First-principles data

HfSnS3Te (space group #156) by rev-vdW-DF2 (remark: doubtful: it includes the strain energy of another functional's geometry) → formation energy from the elements -0.93 eV/atom
Cs2HgGeCl6 (space group #225) by WC → formation energy from the elements -1.51 eV/atom
Zn3S2Se (space group #160) by r²SCAN → formation energy from the elements -0.94 eV/atom
MgHgTe2 (space group #122) by HSE → formation energy from the elements -0.65 eV/atom
SrLaPdIn (space group #216) by HSE (remark: doubtful: it includes the strain energy of another functional's geometry) → formation energy from the elements -0.55 eV/atom
ScInN2 (space group #160) by r²SCAN → formation energy from the elements -0.97 eV/atom
SnSi3CGe3 (space group R3m) by GGA-PBEsol → formation energy from the elements 0.21 eV/atom
Mg4SSeTe2 (space group #38) by DFT-LDA → formation energy from the elements -1.07 eV/atom
AlGaPBi (space group Cc) by PBEsol+D3(BJ) (remark: doubtful: it includes the strain energy of another functional's geometry) → formation energy from the elements -0.10 eV/atom
Nb3HfCN3 (space group #99) by HSE (remark: doubtful: it includes the strain energy of another functional's geometry) → formation energy from the elements -1.13 eV/atom
SrAg5 (space group #216) by vdW-DF → formation energy from the elements -0.22 eV/atom
Tl3TaTe4 (space group #217) by HSE → formation energy from the elements -0.38 eV/atom
Fe8In (space group I4/mmm) by GGA-PBEsol → formation energy from the elements 0.11 eV/atom
Ti6PtAl2 (space group #189) by r²SCAN → formation energy from the elements -0.47 eV/atom
Sr3BaS4 (space group #221) by SevenNet-l3i5+D3(BJ) (machine-learned potential) → formation energy from the elements -2.26 eV/atom
NaBaBO3 (space group C2/m) by r2SCAN+D3(BJ) → formation energy from the elements -2.79 eV/atom
Na2AlGaS3Te (space group #1) by MACE-MPA-0 (machine-learned potential) → formation energy from the elements -0.97 eV/atom
Li9NTe3 (space group #221) by GGA-PBEsol → formation energy from the elements -0.84 eV/atom
CuNiP (space group #216) by SOGGA → formation energy from the elements -0.31 eV/atom
LaY2O4I (space group #123) by r²SCAN → formation energy from the elements -3.44 eV/atom
CdMgSSe (space group #115) by PET-MAD-S 1.6 (machine-learned potential) → formation energy from the elements -1.18 eV/atom
Sr2GaAl7 (space group P-4m2) by mBEEF → formation energy from the elements -0.31 eV/atom
Ba3Sc2S6 (space group #139) by vdW-DF2 → formation energy from the elements -2.45 eV/atom
CdTiO3 (space group #161) by MACE-MPA-0 (machine-learned potential) → formation energy from the elements -2.38 eV/atom [experiment: CdTiO3 (α): formation enthalpy -294.42 kcal/mol, or -2.5535 eV/atom (298 K)]
Pb5Se3Te2 (space group #71) by r²SCAN → formation energy from the elements -0.59 eV/atom
Mg3Zn3S2Se2Te2 (space group #5) by mBEEF (remark: doubtful: it includes the strain energy of another functional's geometry) → formation energy from the elements -1.02 eV/atom
ZnCd2HgSe4 (space group Cm) by GGA-PBEsol → formation energy from the elements -0.48 eV/atom
MoGeSi (space group P4/mmm) by LAK → formation energy from the elements -0.18 eV/atom
Sn5Se4Te (space group Immm) by GGA-PBEsol → formation energy from the elements -0.41 eV/atom
YAl2 (space group P6/mmm) by HSE → formation energy from the elements -0.58 eV/atom [experiment: YAl2 (Fd-3m): formation enthalpy -160.4 kJ/mol (Calvet calorimetry)]
Ba2Al3Si (space group #187) by HSE → formation energy from the elements -0.32 eV/atom
AgNi2Ga (space group #123) by r²SCAN → formation energy from the elements -0.05 eV/atom